Computed values

With r2SCAN, we obtain for In5GaAs3PSb2 (P1, triclinic) (+2.4% isotropic strain within the (010) plane) an a of 6.298 angstrom, a b-axis lattice constant of 5.999 angstrom, a lattice parameter c of 9.942 angstrom, a volumetric mass density of 5.325 g/cc, a nearest-neighbor distance averaged over all atoms of 2.607 angstrom and a minimum first-shell distance around Ga of 2.447 angstrom.
Calculations on Cd5HgSe4Te2 (P3m1) (+1.5% uniaxial strain along [11-20]) with r2SCAN yield an a of 4.436 angstrom, a lattice parameter c of 21.70 angstrom, a volumetric mass density of 5.924 g/cc, a nearest-neighbor distance averaged over all atoms of 2.687 angstrom, a minimum first-shell distance around Cd of 2.657 angstrom and a maximum distance from Cd to its first-shell neighbors of 2.841 angstrom.
With r2SCAN, we obtain for AlGaN2 (R3m, rhombohedral) an a of 3.135 angstrom, a lattice parameter c of 30.73 angstrom, a volumetric mass density of 4.749 g/cc, a nearest-neighbor distance averaged over all atoms of 1.907 angstrom, a minimum first-shell distance around N of 1.883 angstrom and a maximum distance from N to its first-shell neighbors of 1.958 angstrom.
Calculations on MoRu4Co (R3, rhombohedral) (-0.8% isotropic strain within the (0001) plane) with r2SCAN yield an a of 4.623 angstrom, a lattice parameter c of 12.81 angstrom, a volumetric mass density of 11.75 g/cc, a nearest-neighbor distance averaged over all atoms of 2.600 angstrom, a minimum first-shell distance around Co of 2.595 angstrom and a maximum distance from Co to its first-shell neighbors of 2.670 angstrom.
Calculations on Zn4SSe3 (I-42m, tetragonal) with r2SCAN yield an a of 5.596 angstrom, a lattice parameter c of 11.19 angstrom, a volumetric mass density of 5.029 g/cc, a nearest-neighbor distance averaged over all atoms of 2.386 angstrom, a minimum first-shell distance around Se of 2.445 angstrom and a maximum distance from Se to its first-shell neighbors of 2.457 angstrom.
Calculations on Cu2InGaS4 (I-42m, tetragonal) with r2SCAN yield an a of 5.427 angstrom, a lattice parameter c of 10.77 angstrom, a volumetric mass density of 4.604 g/cc, a nearest-neighbor distance averaged over all atoms of 2.323 angstrom and an average nearest-neighbor distance around S (CN = 4) of 2.347 angstrom.
With HSE06, we obtain for Ag2CdSiSe4 (I-42m, tetragonal) (-1% uniaxial deformation along [001]) an a of 5.864 angstrom, a lattice parameter c of 12.04 angstrom, a volumetric mass density of 5.391 g/cc, a nearest-neighbor distance averaged over all atoms of 2.430 angstrom, a minimum first-shell distance around Se of 2.289 angstrom and a maximum distance from Se to its first-shell neighbors of 2.694 angstrom.
With PBEsol, we obtain for FeCd2Ag (P4/mmm, tetragonal) an a of 2.867 angstrom, a lattice parameter c of 8.090 angstrom, a volumetric mass density of 9.700 g/cc, a nearest-neighbor distance averaged over all atoms of 2.800 angstrom, a minimum first-shell distance around Ag of 2.867 angstrom and a maximum distance from Ag to its first-shell neighbors of 2.953 angstrom.
Calculations on Cd3ZnS3Te (Pm, monoclinic) (+0.5% isotropic strain within the (010) plane) with HSE06 yield an a of 6.879 angstrom, a b-axis lattice constant of 4.203 angstrom, a lattice parameter c of 7.305 angstrom, a volumetric mass density of 4.925 g/cc, a nearest-neighbor distance averaged over all atoms of 2.492 angstrom and a minimum first-shell distance around S of 2.342 angstrom.
Calculations on Ni3C (R-3c) (+1% uniaxial strain along [11-20]) with r2SCAN yield an a of 4.547 angstrom, a lattice parameter c of 12.78 angstrom, a volumetric mass density of 8.129 g/cc, a nearest-neighbor distance averaged over all atoms of 1.866 angstrom, a minimum first-shell distance around Ni of 1.866 angstrom and a maximum distance from Ni to its first-shell neighbors of 1.872 angstrom. In experiments on unstrained Ni3C (R-3c), a = 4.553, c = 12.92 Å. In experiments on unstrained Ni3C (trigonal, R-3c), the density is 7.957 g/cm³.
Calculations on 3R-TaS2 (R3m) (-2% biaxial strain in the (0001) plane) with r2SCAN+D3(BJ) yield an a of 3.253 angstrom, a lattice parameter c of 18.40 angstrom, a volumetric mass density of 7.242 g/cc, a nearest-neighbor distance averaged over all atoms of 2.449 angstrom, a minimum first-shell distance around S of 2.448 angstrom and a maximum distance from S to its first-shell neighbors of 2.450 angstrom. Experiment gives unstrained TaS2 (3-layer polytype, R3m) a = 3.32, c = 17.94 Å (powder X-ray diffraction). Experiment gives unstrained TaS2 (trigonal) a density of 7.16 g/cm³ (powder, x-ray diffraction).
With r2SCAN, we obtain for Ra2SrCaBr8 (C2/m, monoclinic) (+2% uniaxial deformation along [010]) an a of 17.44 angstrom, a b-axis lattice constant of 5.527 angstrom, a lattice parameter c of 9.256 angstrom, a volumetric mass density of 4.598 g/cc, a nearest-neighbor distance averaged over all atoms of 3.154 angstrom and a minimum first-shell distance around Sr of 3.119 angstrom.
With r2SCAN, we obtain for MgZr3Pt2PdAl2 (Amm2) (remark: doubtful: the k-mesh, or the interpolation on it, may be too coarse) an a of 3.541 angstrom, a b-axis lattice constant of 12.62 angstrom and a lattice parameter c of 7.283 angstrom.
Calculations on Zr5Zn (P4/mmm, tetragonal) with r2SCAN yield an a of 3.236 angstrom, a lattice parameter c of 12.49 angstrom, a volumetric mass density of 6.617 g/cc and a nearest-neighbor distance averaged over all atoms of 3.048 angstrom.
With r2SCAN, we obtain for Pd4Al3 (Immm, orthorhombic) an a of 2.893 angstrom, a b-axis lattice constant of 3.623 angstrom, a lattice parameter c of 19.50 angstrom, a volumetric mass density of 8.230 g/cc and a nearest-neighbor distance averaged over all atoms of 2.588 angstrom.
With r2SCAN, we obtain for scheelite-type CaMoO4 (I41/a, tetragonal) (+1% uniaxial deformation along [001]) an a of 5.214 angstrom, a lattice parameter c of 11.50 angstrom, a volumetric mass density of 4.250 g/cc, a nearest-neighbor distance averaged over all atoms of 1.890 angstrom, a minimum first-shell distance around O of 1.776 angstrom and a maximum distance from O to its first-shell neighbors of 1.776 angstrom. Experiment gives unstrained CaMoO4 (I41/a) a = 5.23, c = 11.44 Å. Experiment gives unstrained CaMoO4 (tetragonal, I41/a) a density of 4.255 g/cm³ (X-ray density).
With r2SCAN, we obtain for zinc blende GaN (F-43m, cubic) (-3% uniaxial deformation along [111]) an a of 4.479 angstrom, a volumetric mass density of 6.194 g/cc, a nearest-neighbor distance averaged over all atoms of 1.923 angstrom, a minimum first-shell distance around Ga of 1.923 angstrom, a maximum distance from Ga to its first-shell neighbors of 1.945 angstrom and a ⟨ε_⊥⟩ of 0.580 %. Experiment gives unstrained GaN (3C, F-43m) a = 4.52 Å (298 K). Experiment gives unstrained GaN (zincblende, F-43m) a density of 6.095 g/cm³.
Calculations on Ti2AlAg (P4/mmm, tetragonal) with r2SCAN yield an a of 3.939 angstrom, a lattice parameter c of 4.219 angstrom, a volumetric mass density of 5.851 g/cc and a nearest-neighbor distance averaged over all atoms of 2.785 angstrom.
With PBEsol, we obtain for WO3 (P21/c, monoclinic) an a of 5.347 angstrom, a b-axis lattice constant of 5.298 angstrom, a lattice parameter c of 7.709 angstrom, a volumetric mass density of 7.051 g/cc, a nearest-neighbor distance averaged over all atoms of 1.796 angstrom and a β (conventional cell) of 90.12 °. Experimentally, WO3 (triclinic, P-1) has a density of 7.16 g/cm³.
With r2SCAN, we obtain for Hf2Rh6C (Fm-3m, cubic) an a of 7.972 angstrom, a volumetric mass density of 12.93 g/cc and a nearest-neighbor distance averaged over all atoms of 2.200 angstrom.
Calculations on MgZnIn4O8 (F-43m) (-0.75% uniaxial strain along [111]) with r2SCAN yield an a of 8.926 angstrom, a volumetric mass density of 6.324 g/cc, a nearest-neighbor distance averaged over all atoms of 2.067 angstrom, a minimum first-shell distance around O of 2.017 angstrom, a maximum distance from O to its first-shell neighbors of 2.184 angstrom and a ⟨ε_⊥⟩ of 0.216 %.
With r2SCAN, we obtain for BaZrF6 (Cmme) an a of 7.627 angstrom, a b-axis lattice constant of 11.51 angstrom, a lattice parameter c of 5.469 angstrom, a volumetric mass density of 4.740 g/cc and a nearest-neighbor distance averaged over all atoms of 2.157 angstrom. In the lab, it shows a = 7.681, b = 11.357, c = 5.511 Å (293 K, diffraction, on the paper's own axes).
With r2SCAN, we obtain for MgV2O6 (C2/m, monoclinic) an a of 9.754 angstrom, a b-axis lattice constant of 3.446 angstrom, a lattice parameter c of 7.015 angstrom, a volumetric mass density of 3.161 g/cc, a nearest-neighbor distance averaged over all atoms of 1.732 angstrom and a β (conventional cell) of 98.09 °. Experiment gives MgV2O6 (C2/m) a = 9.279, b = 3.502, c = 6.731 Å (powder, X-ray diffraction, on the paper's own axes).
Calculations on BeAg2GeO4 (I-4, tetragonal) with r2SCAN yield an a of 4.955 angstrom, a lattice parameter c of 7.670 angstrom, a volumetric mass density of 6.374 g/cc, a nearest-neighbor distance averaged over all atoms of 1.847 angstrom and an average nearest-neighbor distance around Ag (CN = 4) of 2.397 angstrom.
With r2SCAN+D3(BJ), we obtain for PtPdSe4 (C2/m, monoclinic) (-0.75% isotropic strain within the (100) plane) an a of 11.98 angstrom, a b-axis lattice constant of 3.716 angstrom, a lattice parameter c of 6.435 angstrom, a volumetric mass density of 8.473 g/cc, a nearest-neighbor distance averaged over all atoms of 2.507 angstrom and a minimum first-shell distance around Pt of 2.503 angstrom.
With r2SCAN, we obtain for B1 NaCl an a of 5.575 angstrom, a volumetric mass density of 2.240 g/cc, a nearest-neighbor distance averaged over all atoms of 2.788 angstrom and an average nearest-neighbor distance around Cl (CN = 6) of 2.788 angstrom. When it is measured, a = 5.6 Å (rocksalt (B1), possibly corrected for zero-point motion) and the density is 2.17 g/cm³ (halite, from specific gravity).
Calculations on RhGeO4 (Cmmm) (+2% uniaxial strain along [010]) with r2SCAN yield an a of 6.321 angstrom, a b-axis lattice constant of 6.452 angstrom, a lattice parameter c of 2.966 angstrom, a volumetric mass density of 6.575 g/cc, a nearest-neighbor distance averaged over all atoms of 1.907 angstrom and a minimum first-shell distance around Rh of 1.956 angstrom.
With PBEsol, we obtain for Ga (Cmcm) (at 3 GPa) an a of 2.697 angstrom, a b-axis lattice constant of 8.522 angstrom, a lattice parameter c of 3.015 angstrom, a volumetric mass density of 6.683 g/cc, a nearest-neighbor distance averaged over all atoms of 2.697 angstrom and a minimum first-shell distance around Ga of 2.697 angstrom. Experimentally, Ga (Cmcm) has a = 2.9, b = 8.13, c = 3.17 Å (257 K, diffraction, on the paper's own axes). Experimentally, Ga (face-centred orthorhombic, Cmce) at ambient pressure has a density of 5.91 g/cm³ (293 K).
With r2SCAN+D3(BJ), we obtain for 3R-WS2 (R3m) (+1% uniaxial strain along [11-20]) an a of 3.173 angstrom, a lattice parameter c of 18.52 angstrom, a volumetric mass density of 7.602 g/cc, a nearest-neighbor distance averaged over all atoms of 2.402 angstrom, a minimum first-shell distance around W of 2.402 angstrom and a maximum distance from W to its first-shell neighbors of 2.411 angstrom. As measured, unstrained WS2 (3R, R3m) has a density of 7.73 g/cm³. As measured, unstrained WS2 (rhombohedral, R3m) has a = 3.162, c = 18.5 Å.
Calculations on SrCaMgS3 (C2/c, monoclinic) with PBEsol yield an a of 6.921 angstrom, a b-axis lattice constant of 11.87 angstrom, a lattice parameter c of 6.911 angstrom, a volumetric mass density of 3.096 g/cc, a nearest-neighbor distance averaged over all atoms of 2.710 angstrom and a β (conventional cell) of 110.4 °.
Calculations on GaAl2N3 (P-3m1, trigonal) (under 12 GPa pressure) with r2SCAN yield an a of 2.859 angstrom, a lattice parameter c of 7.010 angstrom, a volumetric mass density of 5.546 g/cc, a nearest-neighbor distance averaged over all atoms of 2.011 angstrom, a minimum first-shell distance around N of 1.999 angstrom and a maximum distance from N to its first-shell neighbors of 2.060 angstrom.
Calculations on HfNb4 (Fmmm, orthorhombic) with r2SCAN yield an a of 3.343 angstrom, a b-axis lattice constant of 4.876 angstrom, a lattice parameter c of 23.07 angstrom, a volumetric mass density of 9.719 g/cc, a nearest-neighbor distance averaged over all atoms of 2.784 angstrom and an average nearest-neighbor distance around Hf (CN = 8) of 2.964 angstrom.